At the PBE0 level, tetragonal Cs2 Cu1 F6 Sb1 (P4/mmm, tetragonal) (at 10 GPa) shows a computed Eg^dir of 0.647 eV.

At the r2SCAN+D3(BJ) level, hexagonal cesium bromide (P6_3/mmc, hexagonal) shows an average volume per atom of 60 A^3/atom.

According to rigid-ion Morse (force field), geikielite (MgTiO3) (R-3) has a bulk modulus of 165 GPa. Experimentally, it has a bulk modulus of 161 GPa (single crystal, high-pressure single-crystal X-ray diffraction).

According to DFT (PBE), Sc2Ga2AlN5 (I4mm) has a me* of 0.23 m_0.

At the BLYP level, a 2D form of Te4 V1 W1 (using the WMoTe4 cell parameters) shows a computed band gap of 0.0 eV.

According to DFT (PBEsol), orthorhombic Al4 Co2 Rh1 Ru1 (Pmm2, orthorhombic) (ε_[010] = +1.6%, uniaxial) has a lattice parameter a of 2.913 Å, a b of 4.161 Å, a c-axis lattice parameter of 16.32 Å, a crystallographic density Dx of 7.216 g/cm³, a mean distance to the closest neighbouring atom of 2.478 Å and a minimum distance from Rh to its nearest neighbors of 2.505 Å.

According to DFT (PBE), orthorhombic Ge1 O4 Si1 (C222_1, orthorhombic) (uniaxially strained by +2% along [001], zero transverse strain) has a computed Eg^dir of 4.417 eV.

At the DFT-LDA level, Ta3W2C5 (R-3m) (+5.4% shear strain between [1-100] and [11-20]) shows a computed band gap of 0.0 eV.

At the DFT (PBE) level, orthorhombic Fe2 Ni3 Pt3 (Cmmm, orthorhombic) (at 20 GPa) shows a lattice parameter a of 7.397 Å, a b of 7.434 Å, a c-axis lattice parameter of 3.543 Å, a crystallographic density Dx of 14.88 g/cm³ and a mean distance to the closest neighbouring atom of 2.530 Å.

According to DFT (PBEsol), cubic zinc sulfide (ε_[001] = -0.8%, uniaxial) has a directionally averaged hole effective mass (harmonic mean) of 0.354 m_0, an energy difference ΔE with respect to the unstrained lattice of 0.261 meV per atom and a uniaxial stress σ (positive in tension) of -0.454 GPa. In the lab, unstrained ZnS (zincblende, F-43m) shows a hole mass of 0.59 m_e (300 K).

According to DFT-LDA, rhombohedral Al1 In1 P2 (R3m, rhombohedral) (ε_[11-20] = -2.4%, uniaxial) has a me* of 0.36 m_0.

According to WC, tetragonal Cl1 H1 Na2 (P4/mbm, tetragonal) has a me* of 0.45 m_0.

According to PBE+D3(BJ), monoclinic Al1 Br1 Cu1 I3 (Cm, monoclinic) (at 1 GPa) has a ΔV/V of -4.572 %.

At the r2SCAN meta-GGA level, hexagonal As1 Mn1 Ni1 (P-62m, hexagonal) (at 6 GPa) shows a DOS within ~0.2 eV of EF of 0.527 states/eV per atom, a spin polarization ratio near the Fermi energy of -15.56 % and a maximum atom-resolved spin moment of 3.480 μB.

At the PBE+D3(BJ) level, Al4Se3S (P3m1) shows a directionally averaged hole effective mass (harmonic mean) of 0.462 m_0, an isotropic shear modulus μ (Hill approximation) of 18.82 GPa, a Young's modulus E in the Hill approximation of 47.12 GPa, a C11 of 96.56 GPa and a C12 of 25.74 GPa.

At the DFT (PBE) level, orthorhombic tridymite (silica) (C222_1, orthorhombic) (biaxial ε∥ = +1.5%, (001) plane) shows a computed band gap of 5.6 eV. In experiments on unstrained SiO2 (phase not stated), the band gap is 9.0 eV (indirect).

At the DFT (PBEsol) level, Mn2Fe2N (Pmma) (+1.5% uniaxial strain along [010]) (remark: doubtful) shows a longest center-to-vertex distance in the Mn coordination polyhedron of 1.873 Å and a mean strain normal to the load axis of -0.242 %.

According to DFT-LDA, orthorhombic Ge1 Ni2 Si1 (Pmc2_1, orthorhombic) (+3% (001) biaxial strain, out-of-plane dimension fixed) has a DOS within ~0.2 eV of EF of 0.313 states/eV per atom, an energy difference ΔE with respect to the unstrained lattice of 23.98 meV per atom and a mean biaxial stress (tension positive) of 10.04 GPa.

At the r2SCAN meta-GGA level, B2 MnPd shows a magnetic moment per atom of 0.0 Bohr magnetons per atom.

At the DFT (PBE) level, tetragonal Al4 As1 P3 (P-4m2, tetragonal) (biaxial ε∥ = +1.5%, (001) plane) (remark: without LO-TO splitting) shows a highest Γ-point phonon frequency of 439 cm^-1.

According to HSE06@PBE, 19H-silicon carbide (+1% (10-10) biaxial strain, out-of-plane dimension fixed) has a computed Eg^dir of 4.130 eV. In the lab, unstrained SiC (cubic, F-43m) shows a smallest direct gap of 6.0 eV (300 K).

According to DFT (PBEsol), monoclinic B1 Ga1 In1 N3 (Cm, monoclinic) has a mean Ga-site bond distance (CN = 4) of 1.939 Å.

According to DFT (PBE), TaPbS2 (P63/mmc) (remark: doubtful) has a DOS within ~0.2 eV of EF of 0.386 states/eV per atom.

According to DFT (PBEsol), rhombohedral C5 Si3 W2 (R3m, rhombohedral) has a lattice parameter a of 3.097 Å, a c-axis lattice parameter of 40.62 Å, a crystallographic density Dx of 7.559 g/cm³, a mean distance to the closest neighbouring atom of 1.925 Å, a minimum distance from C to its nearest neighbors of 1.885 Å and a longest center-to-vertex distance in the C coordination polyhedron of 2.100 Å.

At the MACE-MPA-0 (machine-learned potential) level, monoclinic Mo1 Si4 W1 (C2/m, monoclinic) (biaxial ε∥ = +0.75%, (001) plane) shows an energy difference ΔE with respect to the unstrained lattice of 2.657 meV per atom and a mean biaxial stress (tension positive) of 4.168 GPa.

At the DFT (PBE) level, orthorhombic Ge1 O8 Si3 (Immm, orthorhombic) (applied [010]–[100] shear of +4.5%) shows an energy difference ΔE with respect to the unstrained lattice of 11.29 meV per atom and a σ_shear of 9.447 GPa.

According to LAK, trigonal B1 Ga2 In1 N4 (P3m1, trigonal) has a computed Eg^dir of 1.527 eV.

According to DFT (PBE), orthorhombic Hf2 Nb1 O8 Sc1 (Cmm2, orthorhombic) (remark: doubtful) has a me* of 1.04 m_0.

According to GFN1-xTB (tight binding), Sn4SiGe3 (P3m1) (-1.5% biaxial strain in the (0001) plane) has an average volume per atom of 28 A^3/atom.

According to HSEsol, a sheet of In2SbAsSe3Te3 has an E_vac − E_VBM of 5.8 eV.

According to DFT (PBE), rhombohedral perovskite lanthanum gallate (remark: without LO-TO splitting) has a highest Γ-point phonon frequency of 661 cm^-1.

According to DFT-LDA, monoclinic C1 Cr1 N1 Ti1 (Cm, monoclinic) (+3.6% (001) biaxial strain, out-of-plane dimension fixed) has a magnetic moment per atom of 0.0 Bohr magnetons per atom.